DFT results

We ran r2SCAN on Zr$_4$Co$_3$Ru in Pmmm and found that its net moment is 0.39 μB/atom.
When KV$_4$(P$_4$O$_{13}$)(PO$_4$)(P$_2$O$_7$) in P$\bar{1}$ is calculated with r²SCAN+U, the net moment is 0.00 μB/atom.
We ran r2SCAN on Y$_5$Sc$_4$In$_4$ in I4/m and found that its net moment is 0.00 μB/atom.
When BaCoZnP in P4/nmm is calculated with r²SCAN+rVV10, the net moment is 0.12 μB/atom.
When CoNi in Pmmn is calculated with r2SCAN, the net moment is 1.29 μB/atom. Experimentally, CoNi (alloy, Fm-3m) has a saturation moment per atom of 1.235 μB (magnetic induction).
When SrCrTeO$_6$ in P312 is calculated with r2SCAN, the net moment is 0.00 μB/atom.
When Cl6Tl3U in P2_1/c is calculated with r²SCAN+U, the net moment is 0.30 μB/atom.
When RbNa$_2$CeBr$_8$ in P2/m is calculated with r²SCAN+rVV10, the net moment is 0.00 μB/atom.
When La10Ga3Ge3 in P-62m is calculated with r2SCAN, the net moment is 0.04 μB/atom.
When Rb5UO5 in C2/m is calculated with r²SCAN+U, the net moment is 0.00 μB/atom.
We ran r2SCAN on Ba$_4$AgIn$_3$ in P4/mmm and found that its net moment is 0.00 μB/atom.
When Ta$_5$Nb$_2$Mn in Pbam is calculated with r2SCAN, the net moment is 0.00 μB/atom.
We ran r²SCAN+U on NaTiF$_4$ in Pbcn and found that its net moment is 0.00 μB/atom.
When CuZn(OH)$_3$Cl in P2$_1$/m is calculated with r²SCAN+U+rVV10, the net moment is 0.00 μB/atom.
We ran r2SCAN on SrFeIrP$_2$ in I$\bar{4}$m2 and found that its net moment is 0.00 μB/atom.
When Cu$_3$Mn$_3$Te$_8$ in R$\bar{3}$m is calculated with r2SCAN, the net moment is 0.72 μB/atom.
When K$_2$CrVN$_4$ in I$\bar{4}$ is calculated with r2SCAN, the net moment is 0.12 μB/atom.
We ran r²SCAN+U+rVV10 on KTlCoI$_4$ in P2$_1$/m and found that its net moment is 0.00 μB/atom.
We ran r2SCAN on V3WIr4 in Cmmm and found that its net moment is 0.09 μB/atom.
We ran r2SCAN on EuNi$_5$P$_3$ in Cmcm and found that its net moment is 0.00 μB/atom.
When Rb$_2$Y$_2$PuS$_6$ in C2/m is calculated with r²SCAN+rVV10, the net moment is 0.00 μB/atom.
When Fr$_2$ZnF$_5$ in P4/mmm is calculated with r2SCAN, the net moment is 0.00 μB/atom.
We ran r2SCAN on SrLa$_2$Rh in R3m and found that its net moment is 0.00 μB/atom.
When CoRhSb$_2$ in Pnnm is calculated with r2SCAN, the net moment is 0.00 μB/atom.